Computed values

- zinc-blende ZnSe (F4̄3m): GW (G₀W₀@PBE) calculated electronic band gap 2.39 eV; vs observed: band gap 2.67 eV (cubic, 300 K)
- orthorhombic MgZnSSe (Pmm2), (010) plane strained biaxially by +0.8%: HSE06@PBE calculated lowest direct band-gap energy E_dir 3.086 eV
- trigonal magnesium antimonide Mg₃Sb₂ (P3̄m1), (0001) plane strained biaxially by +3%: r2SCAN meta-GGA calculated lowest direct band-gap energy E_dir 1.152 eV
- zinc-blende GaSb (F4̄3m), (001) plane strained biaxially by -1.2%: r2SCAN meta-GGA total energy per atom referenced to zero strain 2.340 meV/atom, half-trace of the in-plane stress tensor (compression negative) -1.108 GPa
- D022 TaAl₃: r2SCAN meta-GGA ρλ along the c-axis 46.24 10⁻¹⁶ Ω m²
- cubic BAs (F-43m), at 7.5 GPa: DFT (PBEsol) electron band mass 0.29 mₑ
- wurtzite MgTe: PET-OMAD-S (machine-learned potential) C44 10.06 GPa, Poisson's ratio from the Hill-averaged bulk and shear moduli 0.358, longitudinal sound speed in the polycrystalline material 3.694 km/s, speed of sound (shear waves, polycrystal) 1.739 km/s, Debye characteristic temperature from elastic data 181.0 K
- ZrCu2In (Fm-3m): PET-OMAD-S (machine-learned potential) bulk modulus K 120 GPa
- Cs₂AgSbCl₆ double perovskite (Fm3̄m): r2SCAN meta-GGA harmonic mean of the directional hole effective masses 0.406 mₑ
- cubic beryllium zinc sulfide BeZn₃S₄ (P4̄3m): DFT (PBEsol) harmonic mean of the directional hole effective masses 0.452 mₑ, G_Hill 40.47 GPa, Young's modulus (Voigt–Reuss–Hill average) 104.5 GPa, highest Gamma-point phonon wavenumber of the calculated cell 506.9 cm^-1, enthalpy of mixing ΔH_mix from the F4̄3m end members ZnS and BeS 17.95 meV/atom, Poisson's ratio from the Hill-averaged bulk and shear moduli 0.291
- rock-salt ScS: DFT-LDA DOS within ~0.4 eV of EF 0.498 states/eV per atom
- NbMo2 (I4/mmm): DFT (PBEsol) DOS within ~0.2 eV of EF 0.503 states/eV per atom, avg. Fermi velocity vF 7.587 10⁵ m/s, G_Hill 104.6 GPa, Young's modulus (Voigt–Reuss–Hill average) 274.9 GPa, C11 441.2 GPa, C12 153.1 GPa
- Ti2TaNbC4 (P4/mmm): DFT (PBEsol) C33 682.6 GPa, C44 191.7 GPa, Poisson's ratio from the Hill-averaged bulk and shear moduli 0.205, longitudinal sound speed in the polycrystalline material 8.508 km/s, speed of sound (shear waves, polycrystal) 5.183 km/s, Debye characteristic temperature from elastic data 778.9 K
- Ge3Si (P-4m2), +3% biaxial strain in the (001) plane, other dimensions held: DFT (PBE) total energy per atom referenced to zero strain 18.77 meV/atom, half-trace of the in-plane stress tensor (compression negative) 4.044 GPa
- NaCl-type NaBr: DFT (PBEsol) Poisson's ratio from the Hill-averaged bulk and shear moduli 0.263, longitudinal sound speed in the polycrystalline material 3.395 km/s, speed of sound (shear waves, polycrystal) 1.927 km/s, Debye characteristic temperature from elastic data 215.1 K; vs observed: Poisson's ratio 0.25 (polycrystal, 298 K), longitudinal speed of sound 3.28 km/s (at 298 K), transverse speed of sound 1.928 km/s (rock salt, 298 K, Hill average of single-crystal elastic constants, ultrasonic pulse), Debye temperature 224 K (NaCl structure, from elastic constants, near 0 K)
- hexagonal scandium gold carbide ScAuC (P6₃mc): HSE06 hybrid DFT calculated electronic band gap 0.52 eV